{"formula": "Ni3Sn-type LaAl3", "sg": "P6_3/mmc, hexagonal", "xc": "r2SCAN", "formation energy [eV/atom]": -0.48, "lab value": "formation enthalpy = -176 kJ/mol, or -0.456 eV/atom (powder, direct calorimetry)"}
{"formula": "Ca3WN3", "sg": "P6_3/m, hexagonal", "xc": "r2SCAN", "formation energy [eV/atom]": -1.03}